First-principles data

formula & symmetry & case & measured & method & result \\
\hline
palladium titanium oxide (PdTiO4) & P2/c & (100) face & - & DFT-r2SCAN & surface formation energy 1.33 J m⁻² \\
V2O5 (vanadium pentoxide) & Cmm2 & - & V2O5 (Pmmn): volume = 12.91 Å³/atom (diffraction) & DFT-r2SCAN & volume per atom 12.5 Å³/atom \\
indium tin oxide (In2SnO2) & I4/mmm & - & - & r2SCAN+rVV10 & volumetric mass density 6.86 g/cc; energy above the lowest-energy combination of other phases 334 meV atom⁻¹; cohesive energy Ec 3.83 eV per atom; density of states at the Fermi energy 0.36 per eV per atom \\
Ca-La-Ni-Pt compound CaLaNi4Pt6 & P6/mmm & - & - & DFT-r2SCAN & volume per atom 16.6 Å³/atom \\
zinc indium aluminum nitride (Zn3InAlN4) & Pca2_1 & - & - & DFT-r2SCAN & formation energy from the elements -0.36 eV per atom \\
barium strontium technetium oxide (BaSr2Tc3O9) & I4/mmm & - & - & DFT-HSE06 & volume per atom 12.6 Å³/atom \\
LaPtNbO6 & Pna21 & - & - & DFT-r2SCAN & computed minimum direct energy gap 1.57 eV \\
Li5MgSbTe2 & P3m1 & - & - & r2SCAN+rVV10 & net magnetization 0.00 μB per atom \\